{"formula": "SnO", "sg": "Pmn2₁", "case": "pressurized to 3 GPa", "xc": "HSE", "theoretical band gap [eV]": 1.90, "expt.": "SnO (P4/nmm) at ambient pressure: band gap = 0.7 eV (indirect, optical absorption)"}
{"formula": "wurtzite AlP", "case": "pressurized to 1 GPa", "xc": "HSE06@PBE", "theoretical band gap [eV]": 2.67, "expt.": "AlP (F-43m) at ambient pressure: band gap = 2.42 eV (298 K)"}
{"formula": "Nb₄CN₃", "sg": "Cmmm", "case": "under +4.5% shear between [001] and [100]", "xc": "r²SCAN", "theoretical band gap [eV]": 0.00}
{"formula": "SiC", "sg": "P3m1", "xc": "GW (G0W0@PBE)", "theoretical band gap [eV]": 2.59, "expt.": "SiC (hexagonal, P63mc): band gap = 3.0 eV (293 K)"}
{"formula": "ZrMoCN", "sg": "P3m1", "case": "-1.5% axial strain in the [0001] direction", "xc": "r²SCAN+rVV10", "theoretical band gap [eV]": 0.00}
{"formula": "ordered AgCl₀.₆I₀.₄", "sg": "Immm", "xc": "GFN1-xTB (tight binding)", "theoretical band gap [eV]": 1.58}
{"formula": "wurtzite BeO", "case": "biaxially strained by +1% in the (0001) plane, cell otherwise fixed", "xc": "HSE06@PBE", "theoretical band gap [eV]": 9.25, "expt.": "unstrained BeO (wurtzite, P63mc): band gap = 10.6 eV"}
{"formula": "GaAlSb2", "sg": "P3m1", "case": "+0.75% uniaxial strain along [11-20]", "xc": "PBE0@PBE", "theoretical band gap [eV]": 1.51}
{"formula": "YGa₂N₃", "sg": "Immm", "xc": "GGA-PBEsol", "theoretical band gap [eV]": 0.93}
{"formula": "Al3PAs2", "sg": "Imm2", "case": "-1.5% uniaxial strain along [010], other dimensions held", "xc": "HSE06@PBE", "theoretical band gap [eV]": 2.02}
{"formula": "ordered In₀.₇₅Ga₀.₂₅Se", "sg": "P3m1", "case": "uniaxial strain ∥ [0001]: +1%, transverse dimensions constant", "xc": "PBE+D3(BJ)", "theoretical band gap [eV]": 0.37}
{"formula": "Ti₄Nb₂C₃N₃", "sg": "Pm", "case": "+1.6% (001) biaxial strain", "xc": "MS2", "theoretical band gap [eV]": 0.00}